First-principles data

compound  symmetry  system  lab value  theory  remark  result
Li1 Na1 S1  P4/nmm  spin-paired calculation  -  r2SCAN  -  volume 17 Å³ per atom
HoInO3  P63cm  (11-20) surface  -  r2SCAN  4f levels left out  ionization energy 6.0 eV
Se3 Te1 Zn4  I-42m  -  -  HSE06  -  theoretical least direct gap 2.30 eV; theoretical band gap with spin-orbit coupling 2.10 eV
MgHf2O5  Cmcm  -  -  HSE06  -  theoretical least direct gap 6.45 eV; theoretical band gap with spin-orbit coupling 6.44 eV
2H-CdI2  -  -  CdI2 (P3m1): volume 35.47 Å³/atom (diffraction)  r2SCAN+rVV10  -  volume 36 Å³ per atom
SrCa2P2  P-3m1  -  -  HSE06  -  theoretical least direct gap 2.74 eV; theoretical band gap with spin-orbit coupling 2.33 eV; density 2.66 g/cm³; energy above competing phases -37 meV/atom
(0001) Ga1 Hf3 N2 surface  P6_3/mmc  -  -  the study of adsorption in HSE06 (starting from r2SCAN's structures)  -  adsorption energy of H by HSE06 -1.44 eV
Rh1 Ru1  P-3m1  -  -  r2SCAN  -  bulk modulus 306 GPa
(1 1 1) Pd1 Pt6 Sc1 surface  P4/mmm  -  -  r2SCAN  -  work function 4.8 eV
Hf1 O4 Zn2  C2/m  interstitial cobalt atom (Co_{i})  -  the study of a defect (r2SCAN, against HSE06's band edges)  -  defect's formation energy in mid-gap, under the growth that favours it 0.91 eV; interstitial's formation energy in mid-gap, from its element 0.91 eV
Sc3IrO7  Pm  -  -  r2SCAN  -  density 5.91 g/cm³; energy above competing phases 64 meV/atom; cohesive energy 6.38 eV/atom
Cd3 O4 Sr1  Cmmm  -  -  HSE06  -  theoretical least direct gap 1.43 eV; density 7.29 g/cm³; energy above competing phases 20 meV/atom
As2 Mo1 O9 Rb2  P-1  -  -  r2SCAN+rVV10  -  formation energy -1.8 eV per atom
Cu1 Ga1 Mn1  P6_3/mmc  -  -  r2SCAN  -  largest atomic moment 3.85 μB; magnetisation 0.00 T; size of the spin polarisation at Fermi level 0.00 %; lead of parallel spins over the best other order -34 meV per magnetic atom
(0001) Bi2 Sn2 Te5 surface  P-3m1  -  -  r2SCAN+rVV10  -  semilocal electron affinity 4.16 eV; semilocal ionisation energy 4.54 eV
CaFe2O4-type CdRh2O4  -  -  -  r2SCAN  -  volume 11 Å³ per atom
Al4SiC4  P63mc  -  -  HSE06  -  magnetic moment 0.0 μB per atom
(3 1 0) Fe3 N1 Pt1 surface  Pm-3m  -  -  r2SCAN  -  work function 4.2 eV
NbGe  Immm  (121) surface  -  r2SCAN  -  surface energy 1.7 J/m²
Ca3 Cu2 P4 Sn2  P-3m1  -  -  r2SCAN+rVV10  -  volume 22 Å³ per atom
Ce1 Li2 Mn1 O4  I-4m2  neutral manganese monovacancy (V_{Mn}), Mn-rich regime  -  r2SCAN+U  -  formation energy 1.5 eV
Al1 Ta3  Cmcm  -  -  r2SCAN  -  shear modulus 82 GPa; Young's modulus 216 GPa
Ca1 La2 Sb2  P4/mbm  -  -  r2SCAN  -  bulk modulus 52 GPa
Ba1 P3 Pt2  P2_1/c  -  -  HSE06  -  theoretical least direct gap 0.85 eV